Calculations on cubic Mg-Y-Pd-Ag compound MgYPdAg [F-43m] with PBEsol yield a bulk modulus of 86 GPa. With r2SCAN+rVV10, we obtain for monoclinic ZrSSe [P21/m] a unit cell dimension a of 6.073 Å, a unit-cell parameter b of 3.732 Å, a lattice parameter c of 6.459 Å, a crystallographic density Dx of 4.588 g cm⁻³, a mean nearest-neighbour (NN) spacing of 2.599 Å and a β (conventional cell) of 90.66 deg. With PBEsol, we obtain for rhombohedral RuPdO2 (ruthenium palladium oxide) [R-3m] (remark: without LO-TO splitting) a top zone-centre optical mode of 642 cm⁻¹. In the lab, GaP0.25As0.75 (alloy, F-43m) shows a band gap of 1.72 eV (film, photoluminescence). Calculations on tetragonal ordered GaP0.25As0.75 [I-42m] (lattice parameters set to Al4PAs3 values) with LDA yield a calculated minimum vertical band gap of 0.681 eV. Calculations on monoclinic ScIn2Te2S2 [Cm] with PET-OMat-S (machine-learned potential) yield a transverse sound velocity vt of the polycrystalline aggregate of 1.581 km s⁻¹ and a ΘD (elastic) of 171.8 K. With r2SCAN, we obtain for orthorhombic ordered In0.25Al0.75P0.5Sb0.25As0.25 [Amm2] a direction-averaged hole mass mh (harmonic mean) of 0.224 mₑ, a highest Gamma-point phonon wavenumber of the calculated cell of 387.3 cm⁻¹ and a ΔE_mix vs. Amm2 InAl3P2As2 and Amm2 InAl3P2Sb2 of 32.57 meV atom⁻¹. Calculations on trigonal Ga2AlBP4 [P3m1] (ε_biax = +3% in the (10-10) plane) with HSE06 yield a volume per atom of 19.0 Å^3/atom. Calculations on orthorhombic MgB2C2 [Pnnm] (under 5 GPa pressure) with r2SCAN yield a volume per atom of 8.8 Å^3/atom.